Crystal	Space group	Functional	Cell volume per atom [Å^3/atom]	experiment
AlTe	P2/m	r²SCAN+rVV10	32.4	-
PdTaO4	Cmmm	r2SCAN	11.8	-
AlTaO4	P-421m	r2SCAN	10.3	AlTaO4 (C2/m): volume = 11.73 Å³/atom (diffraction)
ordered AlSb0.5As0.5	I-42d	r²SCAN+rVV10	25.8	-
ordered Ge0.075Si0.925C	Cm	r²SCAN+rVV10	10.4	-
BaCu4Si	P-6m2	r2SCAN	17.0	-
Cs2NaGdHF5	P3m1	r2SCAN	18.9	-
Ge3Te2O12	P-6	HSE06	19.1	-
CdAu2O4	Fddd	r2SCAN	15.3	-
Cu16Hg8Si7PoTe32	Cm	HSEsol	27.9	-
Sr4Bi2O	I4mm	r²SCAN+rVV10	31.2	-
ScTi2O	P4/nmm	r2SCAN	14.4	-
BiIn3Te4	Pm-3m	r²SCAN+rVV10	31.0	-
Na3Cd2SbO6	C2/m	r2SCAN	12.6	-
TiTaAuN	P-3m1	PBEsol	13.7	-
Fe2Co3NiAl2	Pn-3m	r2SCAN	11.6	-